First-principles data

orthorhombic SnS2 (Pnma, No. 62) by r²SCAN+rVV10 => bulk modulus 52 GPa [experiment: SnS2 (P-3m1): bulk modulus 27.9 GPa]
monoclinic NaCa12Sn4SbTe18 (Cm, No. 8) by DFT-r2SCAN => bulk modulus 37 GPa
triclinic Ag12Ge6OS12 (P1, No. 1) by DFT-r2SCAN => bulk modulus 49 GPa
Y2IrAg (Fm-3m) by DFT-r2SCAN => bulk modulus 105 GPa
tetragonal NaPt2Al (P4/mmm, No. 123) by r²SCAN+rVV10 => bulk modulus 108 GPa
tetragonal Ba8SnO6 (I4/mmm, No. 139) by DFT-r2SCAN => bulk modulus 51 GPa
orthorhombic BaSrCu2 (Pmmn, No. 59) by DFT-r2SCAN => bulk modulus 13 GPa
cubic ZrS2 (Fd-3m, No. 227) by r²SCAN+rVV10 => bulk modulus 46 GPa [experiment: ZrS2 (P-3m1): bulk modulus 32.7 GPa (powder, synchrotron XRD without pressure medium)]
RbCuU2V2O12 (P21/c) by DFT-r2SCAN => bulk modulus 41 GPa
trigonal NiPt3 (P-3m1, No. 164) by DFT-r2SCAN => bulk modulus 242 GPa
Cs2Cd3S4 (Pnma) by r²SCAN+rVV10 => bulk modulus 29 GPa
double perovskite Ba2CaOsO6 by DFT-PBEsol => bulk modulus 124 GPa